Simulation summary

crystal & space group & functional & volume per atom [Å³ per atom] & observed \\
\hline
AlNbC2 & R-3m & r2SCAN+SOC & 10.5 & - \\
Mg2Pd5Ag5 & C2/m & DFT-PBEsol & 15.7 & - \\
BaPb3Mg2F12 & Amm2 & DFT-r2SCAN & 13.8 & - \\
PdNi2 & Immm & MEAM (force field) & 12.4 & - \\
LaRu2B2 & Fddd & DFT-r2SCAN & 15.1 & - \\
Y2Cd2AlGa & Amm2 & DFT-r2SCAN & 22.6 & - \\
PdS (palladium(II) sulfide) & P63/mmc & DFT-PBEsol & 15.7 & PdS (P42/m): volume = 17.07 Å³/atom (diffraction) \\
CaRhSi & P4/nmm & PET-OMAD-S (machine-learned potential) & 19.2 & - \\